Q: What does r2SCAN+U give for spinel HgCr2O4?
A: The maximum local magnetic moment is 2.50 μB, the Js is 0.85 T and the energetic preference for ferromagnetism over the lowest-lying alternative ordering is 4 meV per magnetic atom.
Measurements on it find an ordered moment of 1.74 μB (for Cr, assuming a single magnetic phase, at a low temperature, by neutron diffraction, on a polycrystal).

Task: estimate the DFT-r2SCAN result for NaLiGd2O4 [P2/c, #13].
Answer: maximum local magnetic moment 6.85 μB, Js 0.00 T and energetic preference for ferromagnetism over the lowest-lying alternative ordering -6 meV per magnetic atom

Task: estimate the DFT-r2SCAN result for LiCeSn [P6_3mc, #186].
Answer: maximum local magnetic moment 1.07 μB, Js 0.00 T, spin polarization ratio at the Fermi energy (absolute value) 0.0 % and energetic preference for ferromagnetism over the lowest-lying alternative ordering -25 meV per magnetic atom

Task: estimate the DFT-r2SCAN result for Ta2NbAu [P42/mmc] (remark: the magnetic order is undecided).
Answer: maximum local magnetic moment 0.12 μB, Js 0.06 T, spin polarization ratio at the Fermi energy (absolute value) 1 % and energetic preference for ferromagnetism over the lowest-lying alternative ordering 2 meV per magnetic atom

Q: What does r2SCAN+U give for LaMnO3 [P2_1/c, #14]?
A: The maximum local magnetic moment is 3.46 μB, the Js is 0.77 T and the energetic preference for ferromagnetism over the lowest-lying alternative ordering is 25 meV per magnetic atom.
As measured, LaMnO3 (Pnma) has an ordered moment of 3.7 μB (for Mn).

Q: What does r2SCAN+U give for LiV2O5 [P2_1/m, #11]?
A: The maximum local magnetic moment is 0.62 μB, the Js is 0.00 T and the energetic preference for ferromagnetism over the lowest-lying alternative ordering is -27 meV per magnetic atom.

Q: What does r2SCAN+U give for Ba5Co2O10 [I422, #97] (remark: the magnetic order is undecided)?
A: The maximum local magnetic moment is 2.72 μB, the Js is 0.37 T, the spin polarization ratio at the Fermi energy (absolute value) is 100 % and the energetic preference for ferromagnetism over the lowest-lying alternative ordering is 3 meV per magnetic atom.

Q: What does DFT-r2SCAN give for EuFe2Si2 [I4/mmm]?
A: The maximum local magnetic moment is 6.59 μB, the Js is 1.62 T, the spin polarization ratio at the Fermi energy (absolute value) is 50 % and the energetic preference for ferromagnetism over the lowest-lying alternative ordering is 6 meV per magnetic atom.

Q: What does DFT-PBE give for LiMnGe [F-43m, #216]?
A: The maximum local magnetic moment is 3.67 μB, the Js is 0.84 T, the spin polarization ratio at the Fermi energy (absolute value) is 4 % and the energetic preference for ferromagnetism over the lowest-lying alternative ordering is 109 meV per magnetic atom.

Task: estimate the r2SCAN+U result for MnBO3 [R-3, #148].
Answer: maximum local magnetic moment 4.21 μB, Js 1.02 T and energetic preference for ferromagnetism over the lowest-lying alternative ordering 26 meV per magnetic atom

Q: What does r2SCAN+U give for CrVO3 [R32, #155]?
A: The maximum local magnetic moment is 2.38 μB, the Js is 0.00 T and the energetic preference for ferromagnetism over the lowest-lying alternative ordering is -34.6 meV per magnetic atom.

Q: What does r2SCAN+rVV10 give for Mg2CrI6 [C2/m, #12]?
A: The maximum local magnetic moment is 3.71 μB, the Js is 0.00 T and the energetic preference for ferromagnetism over the lowest-lying alternative ordering is -11 meV per magnetic atom.

Q: What does DFT-r2SCAN give for K7Ni4S2Cl6 [Cmmm] (remark: the magnetic order is undecided)?
A: The maximum local magnetic moment is 0.67 μB, the Js is 0.06 T, the spin polarization ratio at the Fermi energy (absolute value) is 33 % and the energetic preference for ferromagnetism over the lowest-lying alternative ordering is 0.0 meV per magnetic atom.

Q: What does r2SCAN+U give for TiTaMoO6 [P-31m, #162]?
A: The maximum local magnetic moment is 1.60 μB and the Js is 0.00 T.

Task: estimate the DFT-r2SCAN result for Na15U2P3 [R-3m] (remark: the magnetic order is undecided).
Answer: maximum local magnetic moment 1.99 μB, Js 0.07 T, spin polarization ratio at the Fermi energy (absolute value) 32 % and energetic preference for ferromagnetism over the lowest-lying alternative ordering 0.0 meV per magnetic atom

Q: What does DFT-r2SCAN give for Sr2Mn2RhSb4 [P4mm]?
A: The maximum local magnetic moment is 4.16 μB, the Js is 0.00 T, the spin polarization ratio at the Fermi energy (absolute value) is 0.0 % and the energetic preference for ferromagnetism over the lowest-lying alternative ordering is -241.9 meV per magnetic atom.

Task: estimate the r2SCAN+rVV10 result for NaNiO2 [Pmmn, #59].
Answer: maximum local magnetic moment 0.75 μB, Js 0.00 T and energetic preference for ferromagnetism over the lowest-lying alternative ordering -94 meV per magnetic atom
Measurements on NaNiO2 (monoclinic Jahn-Teller distorted layered structure, C2/m) find an ordered moment of 1 μB (powder, for Ni, neutron diffraction).

Q: What does r2SCAN+U+rVV10 give for MnBr2 [Pna2_1, #33]?
A: The maximum local magnetic moment is 4.41 μB, the Js is 0.00 T and the energetic preference for ferromagnetism over the lowest-lying alternative ordering is -37.1 meV per magnetic atom.
In experiments on MnBr2 (trigonal, P-3m1), the ordered moment is 5 μB (for Mn, 1.35 K).

Q: What does r2SCAN+rVV10 give for Na2OsTaO6 [P2_1/c, #14]?
A: The maximum local magnetic moment is 1.22 μB, the Js is 0.00 T, the spin polarization ratio at the Fermi energy (absolute value) is 0.0 % and the energetic preference for ferromagnetism over the lowest-lying alternative ordering is -168 meV per magnetic atom.

Task: estimate the r2SCAN+rVV10 result for spinel MgV2O4 [Fd-3m, #227].
Answer: maximum local magnetic moment 1.46 μB, Js 0.00 T and energetic preference for ferromagnetism over the lowest-lying alternative ordering -14 meV per magnetic atom
When it is measured, the ordered moment is 0.47 μB (for V, the component along c, at a low temperature, by neutron diffraction, on a single crystal).

Task: estimate the DFT-r2SCAN result for Sr3Ni2O5Cl2 [I4/mmm, #139].
Answer: maximum local magnetic moment 0.80 μB, Js 0.00 T, spin polarization ratio at the Fermi energy (absolute value) 0.0 % and energetic preference for ferromagnetism over the lowest-lying alternative ordering -55 meV per magnetic atom

Q: What does r2SCAN+rVV10 give for orthorhombic La2CuO4?
A: The maximum local magnetic moment is 0.50 μB, the Js is 0.00 T and the energetic preference for ferromagnetism over the lowest-lying alternative ordering is -98 meV per magnetic atom.
In experiments on it, the ordered moment is 0.5 μB (for Cu, approximate).

Task: estimate the r2SCAN+U result for CdMnOF2 [Cc].
Answer: maximum local magnetic moment 4.12 μB, Js 0.00 T and energetic preference for ferromagnetism over the lowest-lying alternative ordering -36.5 meV per magnetic atom

Q: What does DFT-r2SCAN give for Sr2RhO4 [I4/mmm, #139] (remark: the magnetic order is undecided)?
A: The maximum local magnetic moment is 0.60 μB, the Js is 0.14 T, the spin polarization ratio at the Fermi energy (absolute value) is 91 % and the energetic preference for ferromagnetism over the lowest-lying alternative ordering is 0.0 meV per magnetic atom.